We ran r2SCAN + SOC on Rb4PdSi2O7 (space group P-1, triclinic) and found that its r2SCAN band gap with spin-orbit coupling is 2.40 eV.

When CsLaMo2O8 (space group P-3m1, trigonal) is calculated with r2SCAN + SOC, the r2SCAN band gap with spin-orbit coupling is 4.58 eV.

We ran r2SCAN + SOC on C14H10N2O4PtS4 (space group P-1, triclinic) and found that its r2SCAN band gap with spin-orbit coupling is 0.83 eV.

When C26H26S2 (space group P-1, triclinic) is calculated with r2SCAN + SOC, the r2SCAN band gap with spin-orbit coupling is 2.55 eV.

We ran r2SCAN + SOC on Na2ThBr6 (space group Pnnm) and found that its r2SCAN band gap with spin-orbit coupling is 4.26 eV.

We ran r2SCAN + SOC on Cu2ZrTeSe2 (space group C2/m, monoclinic) and found that its r2SCAN band gap with spin-orbit coupling is 0.10 eV.

When Lu4Zr3O12 (space group P-1) is calculated with r2SCAN + SOC, the r2SCAN band gap with spin-orbit coupling is 4.45 eV.

When KLiAg2I4 (space group I222, orthorhombic) is calculated with r2SCAN + SOC, the r2SCAN band gap with spin-orbit coupling is 1.70 eV.

We ran r2SCAN + SOC on ZnBeTe2 (space group I-42d) and found that its r2SCAN band gap with spin-orbit coupling is 2.07 eV.

We ran r2SCAN + SOC on Tl2CaCl3F (space group Immm, orthorhombic) and found that its r2SCAN band gap with spin-orbit coupling is 3.21 eV.

We ran r2SCAN + SOC on C2H13B11KNO (space group C2/m, monoclinic) and found that its r2SCAN band gap with spin-orbit coupling is 5.10 eV.

We ran r2SCAN + SOC on In2SiO5 (space group Pnnm, orthorhombic) and found that its r2SCAN band gap with spin-orbit coupling is 2.83 eV.

When KHAs2O6 (space group P2_1/c, monoclinic) is calculated with r2SCAN + SOC, the r2SCAN band gap with spin-orbit coupling is 3.83 eV.

When C8H7BrN2 (space group P2_1/c, monoclinic) is calculated with r2SCAN + SOC, the r2SCAN band gap with spin-orbit coupling is 3.11 eV.

When Cs2Au2Se3 (space group C2/c, monoclinic) is calculated with r2SCAN + SOC, the r2SCAN band gap with spin-orbit coupling is 1.59 eV.

We ran r2SCAN + SOC on Na3(H2SO4)(HSO4)3 (space group P1, triclinic) and found that its r2SCAN band gap with spin-orbit coupling is 6.56 eV.

When Pb2B5O9I (space group Pnn2) is calculated with r2SCAN + SOC, the r2SCAN band gap with spin-orbit coupling is 2.92 eV.

When NbO2 (space group I4_1/a, tetragonal) is calculated with r2SCAN + SOC, the r2SCAN band gap with spin-orbit coupling is 0.50 eV. Experiment gives NbO2 (distorted rutile, body-centred tetragonal, I41/a) a band gap of 0.85 eV (film, optical absorption).

When Ba3Bi2(PO4)4 (space group C2/c, monoclinic) is calculated with r2SCAN + SOC, the r2SCAN band gap with spin-orbit coupling is 3.76 eV.

We ran r2SCAN + SOC on RbAlAs2O7 (space group P-1, triclinic) and found that its r2SCAN band gap with spin-orbit coupling is 4.20 eV.

We ran r2SCAN + SOC on FrCaAlF6 (space group Imma, orthorhombic) and found that its r2SCAN band gap with spin-orbit coupling is 7.44 eV.

We ran r2SCAN + SOC on C10H19N2O5P (space group P-1, triclinic) and found that its r2SCAN band gap with spin-orbit coupling is 5.72 eV.

When LuTa3O9 (space group Pnma, orthorhombic) is calculated with r2SCAN + SOC, the r2SCAN band gap with spin-orbit coupling is 3.20 eV.

When Sr2ZnBiSb (space group Cmc2_1, orthorhombic) is calculated with r2SCAN + SOC, the r2SCAN band gap with spin-orbit coupling is 0.29 eV.

When Tl2Sn2S5 (space group C2/c) is calculated with r2SCAN + SOC, the r2SCAN band gap with spin-orbit coupling is 1.64 eV. In the lab, it shows a band gap of 1.17 eV.

We ran r2SCAN + SOC on Ba2AgSb (space group Fm-3m) and found that its r2SCAN band gap with spin-orbit coupling is 0.44 eV.

We ran r2SCAN + SOC on Ba6Bi3P (space group P2_1/c, monoclinic) and found that its r2SCAN band gap with spin-orbit coupling is 0.58 eV.

We ran r2SCAN + SOC on C12H9Cl3INO (space group P-1, triclinic) and found that its r2SCAN band gap with spin-orbit coupling is 3.36 eV.

We ran r2SCAN + SOC on KLi2Bi (space group Pmmn, orthorhombic) and found that its r2SCAN band gap with spin-orbit coupling is 0.52 eV.

When RbGaSn (space group P63/mmc) is calculated with r2SCAN + SOC, the r2SCAN band gap with spin-orbit coupling is 0.00 eV.

We ran r2SCAN + SOC on CsScP2Se3S4 (space group C2, monoclinic) and found that its r2SCAN band gap with spin-orbit coupling is 1.95 eV.

We ran r2SCAN + SOC on alpha-Zn3(BO3)(PO4) and found that its r2SCAN band gap with spin-orbit coupling is 3.95 eV.